PET-OMat-S (machine-learned potential) run on Fe3Pd intermetallic (P-3m1, trigonal) finished: bulk modulus = 141 GPa
MACE-MPA-0 (machine-learned potential) run on Zr2CB (P4/mmm) finished: bulk modulus = 207 GPa
PET-OMAD-S (machine-learned potential) run on WMoO6 (tungsten molybdenum oxide) (P4/mmm, tetragonal) finished: bulk modulus = 224 GPa
r2SCAN run on Pd (Fm-3m) finished: bulk modulus = 186 GPa; vs expt.: bulk modulus = 180.8 GPa (fcc)
PBE run on Ba2ZrPbO6 (P4/mmm) finished: bulk modulus = 126 GPa
PBEsol run on NaLaSn2O6 (P4/mmm) finished: bulk modulus = 159 GPa
PBEsol run on Sc2InAlO6 (scandium indium aluminum oxide) (R3, rhombohedral) finished: bulk modulus = 190 GPa
PET-OMat-S (machine-learned potential) run on Pt8GeSi3 (Pm) finished: bulk modulus = 172 GPa
PET-OMAD-S (machine-learned potential) run on HfMo2SnS8 (hafnium molybdenum tin sulfide) (C2/m, monoclinic) finished: bulk modulus = 38 GPa
PBE run on HfGeN2 (P4/mmm, tetragonal) finished: bulk modulus = 190 GPa
PET-MAD-S 1.6 (machine-learned potential) run on CdHgZn3Se5 (cadmium mercury zinc selenide) (Imm2, orthorhombic) finished: bulk modulus = 55 GPa
EAM (force field) run on Fe5Ni3Pt2 intermetallic (R-3m, rhombohedral) finished: bulk modulus = 191 GPa
PBE run on Sn3Ge3N8 (R-3m, rhombohedral) finished: bulk modulus = 177 GPa
PET-OMat-S (machine-learned potential) run on Hf4Ti2SiGeO16 (P-4m2, tetragonal) finished: bulk modulus = 203 GPa
PET-MAD-S 1.6 (machine-learned potential) run on Sn3Ge4Si3 (Cm) finished: bulk modulus = 61 GPa
PET-MAD-S 1.6+D3(BJ) (machine-learned potential) run on LuAgPF (R3m) finished: bulk modulus = 96 GPa
PBE run on beta-CuBr (P63mc, hexagonal) finished: bulk modulus = 43 GPa; vs expt.: CuBr (F-43m): bulk modulus = 38.7 GPa
r2SCAN+SOC run on cubic ReO3 finished: bulk modulus = 265 GPa; vs expt.: bulk modulus = 211 GPa (from measured elastic constants)
PBE+D3(BJ) run on ZrPI (P3m1, trigonal) finished: bulk modulus = 33 GPa
PET-OMat-S (machine-learned potential) run on Rb4MoS4 (rubidium molybdenum sulfide) (P-43m, cubic) finished: bulk modulus = 13 GPa
MACE-MPA-0 (machine-learned potential) run on SnSi7 (tin silicide) (P-43m, cubic) finished: bulk modulus = 81 GPa
PET-OMat-S (machine-learned potential) run on NbRuCo2 intermetallic (P4/mmm, tetragonal) finished: bulk modulus = 224 GPa
PBE+SOC run on BaSe (barium selenide) (Fm-3m, cubic), in the unit cell of BaS finished: bulk modulus = 57 GPa; vs expt.: unstrained BaSe (NaCl type, Fm-3m): bulk modulus = 36 GPa (mean cation polyhedral modulus, equals crystal's by symmetry)
PET-OMat-S (machine-learned potential) run on MgY2S4 (magnesium yttrium sulfide) (P-6m2, hexagonal) finished: bulk modulus = 52 GPa
PET-OMat-S (machine-learned potential) run on Au2Pb (Fd-3m) finished: bulk modulus = 85 GPa
MACE-MPA-0 (machine-learned potential) run on CdIn2Se2Te2 (Aem2, orthorhombic) finished: bulk modulus = 25 GPa
GFN1-xTB (tight binding) run on NbW3S8 (niobium tungsten sulfide) (P-6m2, hexagonal) finished: bulk modulus = 60 GPa
MACE-MPA-0 (machine-learned potential) run on cubic RbNbO3, in the unit cell of KNbO3 finished: bulk modulus = 187 GPa
PBE run on rutile TiO2 finished: bulk modulus = 209 GPa; vs expt.: bulk modulus = 215 GPa (rutile)
vdW-DF-cx run on beta-AlCo finished: bulk modulus = 181 GPa; vs expt.: bulk modulus = 162 GPa
LDA run on cubic SrZrO3 finished: bulk modulus = 176 GPa; vs expt.: SrZrO3 (Pnma): bulk modulus = 157 GPa (powder, quoted from McKnight et al. and Knight and Bull)
PET-OMat-S (machine-learned potential) run on Ti2CoCu intermetallic (P4/mmm, tetragonal) finished: bulk modulus = 141 GPa